Simulation summary

- InCrO2Cl2 (space group Pmm2), Sn substituting for Cr, 1 in 4: DFT (LDA) (remark: doubtful: it includes the strain energy of another functional's geometry) ΔE$_{sub}$ 1.3 eV
- WMnCo$_2$P$_2$ (space group #31): DFT-PBE mass per unit volume 9.809 g cm⁻³, mean NN distance 2.292 Å, unit-cell parameter a 3.562 Å, b 5.897 Å, unit-cell parameter c 6.747 Å, mean bond length at the W site for 15-fold coordination 2.746 Å
- RuAsN (space group Pmn21), (100) surface, 4.2 Å film: DFT-PBEsol mean NN distance 1.906 Å, z$_{max}$ − z$_{min}$ of the slab's atomic positions 3.469 Å, separation of the closest pair of atoms 1.888 Å
- Hg$_2$CdTe$_3$ (space group #156), Bi substitutional on Te (BiTe) (next to 1 Cd and 3 Hg), 1 in every 12 substituted: DFT-r2SCAN (remark: doubtful: the moment doesn't fit the electron count, so bands are partly filled on this k-mesh) total magnetic moment per cell 0.555 μB, largest local spin magnetic moment μ$_{spin}$ 0.118 μB
- WGeSi, (010) thin film, ~8 Å thick ({001} of the parent tetragonal lattice): DFT-PBE electron work function 4.3 eV
- wurtzite InAs (space group #186), neutral As self-interstitial ($\mathrm{As_{i}}$), simulation box of 36 atoms: DFT-r2SCAN greatest distance moved by any host atom 1.395 Å
- fluorite-type PbF$_2$, (111) surface plane, thickness t = 13.8 Å: HSE06@PBE calculated energy band gap 5.7 eV; vs lab value: bulk PbF2 (Fm-3m): band gap = 5.84 eV (298 K, reflectance)
- cubic BAs (space group F-43m), (110) surface, 16.9 Å film: DFT-PBE calculated lowest direct band-gap energy E$_{dir}$ 1.526 eV; vs lab value: bulk BAs (F-43m): smallest direct gap = 4.12 eV (298 K, ellipsometry)
- TiNiGe (space group Pnma): TPSS (remark: doubtful: it includes the strain energy of another functional's geometry) enthalpy of formation -0.7 eV per atom
- matlockite (PbFCl) (space group P4/nmm), (100) surface, 8.1 Å film: DFT-PBE calculated energy band gap 3.8 eV; vs lab value: bulk PbFCl (P4/nmm): optical gap = 4.59 eV (single crystal, transmission edge)
- Ga$_3$In$_2$PAs$_4$ (space group #160), (11$\bar{2}$0) surface plane, thickness t = 6.1 Å: DFT-r2SCAN surface energy γ 0.7 J m⁻²
- SnSi$_3$ (space group #156), (11$\bar{2}$0) surface plane, d$_{slab}$ = 10.0 Å, hydrogen termination: DFT-PBE (remark: doubtful: it includes the strain energy of another functional's geometry) γ (relative to bulk and molecular H$_2$) 0.005 J m⁻²
- BiSnSbTe$_4$ (space group #166): DFT (LDA) m$_e$* 0.12 m0
- CuAuSb (space group #25), neutral Au on the Cu site (AuCu) (12-fold site), relative to the pure elements, supercell of 24 atoms: SevenNet-l3i5 (machine-learned potential) (remark: doubtful: it relaxed to a cell whose proportions differ from the given one's by over 8%) E$_{form}$ 0.1 eV
- Pb$_2$O$_3$ (space group #63), (010) surface plane, thickness t = 11.1 Å: DFT-PBEsol mean NN distance 2.220 Å, z$_{max}$ − z$_{min}$ of the slab's atomic positions 10.21 Å, separation of the closest pair of atoms 2.171 Å
- CuPt-ordered Ga$_2$PAs, (11$\bar{2}$0) surface plane, thickness t = 6.0 Å: DFT (LDA) electron work function 5.0 eV
- Sb$_2$InP$_3$ (space group #187), (11$\bar{2}$0) surface plane, thickness t = 9.2 Å: r2SCAN+D3(BJ) (remark: doubtful: it includes the strain energy of another functional's geometry) surface energy γ 0.4 J m⁻²
- HfVO4 (space group Cmmm): DFT-PBE (remark: doubtful) electronic density of states near the Fermi level (within about 0.4 eV) 0.418 states/eV per atom, DOS spin polarization near E$_F$ 99.29 %
- δ-TiN, (001) surface plane, thickness t = 12.6 Å: DFT-PBEsol electron work function 3.0 eV; vs lab value: TiN (Fm-3m): work function = 3.74 eV
- Y$_2$TeO$_6$ (space group #148), (10$\bar{1}$1) surface plane, thickness t = 19.5 Å: DFT-PBEsol E$_{vac}$ − E$_{CBM}$ 3.1 eV
- Sb$_3$GaSeS$_3$Te$_2$ (space group #8), ultrathin sheet, number of layers: 2: r2SCAN+D3(BJ) calculated lowest direct band-gap energy E$_{dir}$ 0.252 eV
- BiSbSTe$_2$ (space group #6): DFT-PBEsol enthalpy of formation -0.2 eV per atom
- K2ClBr (space group P4/mmm), (110) surface, 6.6 Å film: DFT-PBE E$_{vac}$ − E$_{VBM}$ 6.1 eV
- CuAl6 (space group C2/m), neutral O interstitial, 28-atom cell: DFT (LDA) electronic density of states near the Fermi level (within about 0.4 eV) 0.360 states/eV per atom